formula; space group; case; experimental value; functional; remark; result
monoclinic Sn₂Ge₂AsS₂Cl; Pm, no. 6; -; -; DFT (LDA); doubtful: the gap is so narrow that the bands may be crossed or inverted; calculated band gap 0.13 eV
(112̄0)-oriented rhombohedral MgAl₂N₂ surface; R3̄m, no. 166; film thickness 7.6 Å; -; hybrid DFT (HSE06); -; calculated smallest direct gap 1.514 eV
monoclinic SnSi₅C₆; Cm, no. 8; aluminum at the tin position, 1/4 substitution; -; DFT (r2SCAN); doubtful: it includes the strain energy of another functional's geometry; substitution energy -1.67 eV
(010)-oriented orthorhombic W₂MoGe₂Si₄ surface; Imm2, no. 44; film thickness 4.9 Å; -; DFT-PBE; -; surface energy 2.03 J/m²
(001)-oriented monoclinic YNbO₄ surface; P2/c, no. 13; film thickness 13.1 Å; -; DFT-PBEsol; -; surface energy 1.04 J/m²
Sr3CdIrO6; R-3c; -; -; DFT (LDA); -; calculated band gap 0.00 eV
BaCd2P2; P-3m1; -; a = 4.402 Å (powder, Guinier X-ray diffraction); DFT (r2SCAN); -; "lattice constant a 4.426 Å; lattice constant c 7.600 Å; density 5.462 g/cm³; mean distance to the nearest neighbour 2.789 Å; shortest distance between two atoms 2.671 Å"
monoclinic Sn₂Ge₃SeTe₄; Cm, no. 8; -; -; DFT-PBE; -; "shear modulus (Hill average) 17.85 GPa; Young's modulus (Hill average) 44.35 GPa; Poisson's ratio (Hill average) 0.243; longitudinal speed of sound in a polycrystal 3.029 km/s; transverse speed of sound in a polycrystal 1.766 km/s; elastic Debye temperature 187.0 K"
(100)-oriented tetragonal LaRu₂As₂ surface; I4/mmm, no. 139; film thickness 8.4 Å; -; DFT (r2SCAN); -; work function 4.09 eV
Cu2Al3; -; (010) film, about 9 Å thick ({331} on the underlying cubic axes), with In for the outermost Al; -; DFT (r2SCAN); -; work function 4.05 eV
rhombohedral InTe; R3m, no. 160; 2D sheet, 2 monolayers; -; r2SCAN+D3(BJ); -; electron affinity 3.94 eV
trigonal Sc₂AlN₃; P3̄m1, no. 164; neutral scandium monovacancy (site 1 of 3), cell size N_atoms = 48; -; DFT (r2SCAN); doubtful: the moment doesn't fit the electron count, so bands are partly filled on this k-mesh; "net spin moment of the cell 2.007 μB; largest spin moment on one atom 0.201 μB"
triclinic SnGeBi₂Te₅; P1, no. 1; -; -; PET-OMAD-S (machine-learned potential); -; formation energy -0.16 eV per atom
rhombohedral InGaN₂; R3m, no. 160; neutral gallium monovacancy, cell size N_atoms = 28; -; DFT (LDA); doubtful: the moment doesn't fit the electron count, so bands are partly filled on this k-mesh; "net spin moment of the cell 2.897 μB; largest spin moment on one atom 0.628 μB"
trigonal Te; P3121; (0001) surface, 11.9 Å film; bulk Te (P3221): band gap 0.32 eV; HSEsol; -; calculated band gap 0.24 eV
triclinic Re₃Te₂Se₂Br; P1̄, no. 2; 2D sheet, 1L; -; PBE+D3(BJ); -; electron affinity 5.03 eV
cubic perovskite BaSnO₃; -; -; a = 4.115 Å (cubic perovskite), density 7.232 g/cm³ (perovskite type, X-ray cell volume); DFT-PBE; -; "lattice constant a 4.179 Å; density 6.918 g/cm³; mean distance to the nearest neighbour 2.263 Å; mean distance from Ba to its 12 nearest neighbours 2.955 Å"
tetragonal NaFeAs; P4/nmm, no. 129; -; -; DFT-PBE; doubtful; density of states within about 0.2 eV of the Fermi level 0.528 states/eV per atom
orthorhombic Lu₂AlGaB₈; Amm2, no. 38; -; -; DFT-PBEsol; -; bulk modulus 180 GPa
tetragonal Al₂GaBAs₄; P4̄2m, no. 111; -; -; DFT-PBE; -; "Vickers hardness (empirical estimate) 7.338 GPa; longitudinal speed of sound in a polycrystal 5.743 km/s; transverse speed of sound in a polycrystal 3.391 km/s; elastic Debye temperature 403.4 K"
tetragonal Cs₂SnBr₂I₄; I4/mmm, no. 139; -; -; DFT-PBE; -; electron effective mass 0.33 electron masses
tetragonal CsRbCl₂; P4/mmm, no. 123; -; -; DFT-PBEsol; -; "shear modulus (Hill average) 7.45 GPa; Young's modulus (Hill average) 19.34 GPa; elastic constant C11 25.50 GPa; elastic constant C12 17.22 GPa; elastic constant C13 5.25 GPa"
TaMo₃N₄; -; film, in (101̄0) orientation,, ~7 Å thick, outermost N replaced by As; -; DFT-PBEsol; -; "mean distance to the nearest neighbour 2.201 Å; height between the outermost atoms 8.597 Å; distance from a replaced site to the nearest atom of the rest of the film 2.653 Å"
orthorhombic CaMgSi; Pnma, no. 62; yttrium at the calcium position, 1/8 substitution; -; DFT-PBEsol; doubtful; substitution energy -0.21 eV
(101̄0)-oriented hexagonal NaBaP surface; P6̄2m, no. 189; film thickness 20.4 Å; -; DFT-PBEsol; -; ionization energy 2.37 eV
(100)-oriented monoclinic SnSi₃ surface; C2/m, no. 12; H-passivated thin film, t = 13.2 Å; -; DFT (r2SCAN); -; calculated band gap 1.09 eV
In2GaSb3; Imm2; (010) surface, 6.8 Å film; -; PBE+D3; -; electron affinity 4.41 eV
VPtSe2Te2; Cm; sheet, 1 layer; -; PBE+D3(BJ); -; magnetic moment 0.14 μB per atom
GeTe; -; (11-20) film, about 13 Å thick, with Sn for the outermost Ge; -; DFT (r2SCAN); -; calculated band gap 0.32 eV
NiTe; -; film, in (112̄0) orientation,, ~8 Å thick, outermost Te replaced by S; -; DFT-PBEsol; -; "mean distance to the nearest neighbour 2.375 Å; height between the outermost atoms 5.444 Å; distance from a replaced site to the nearest atom of the rest of the film 2.225 Å"
Sn2GeN4; P21/m; -; -; DFT-PBEsol; doubtful; hole mass (harmonic mean over directions) 4.348 m_e
B2 PdCu; Pm-3m; neutral Cu vacancy, 32-atom cell, Cu-rich; -; DFT-PBE; -; formation energy 1.39 eV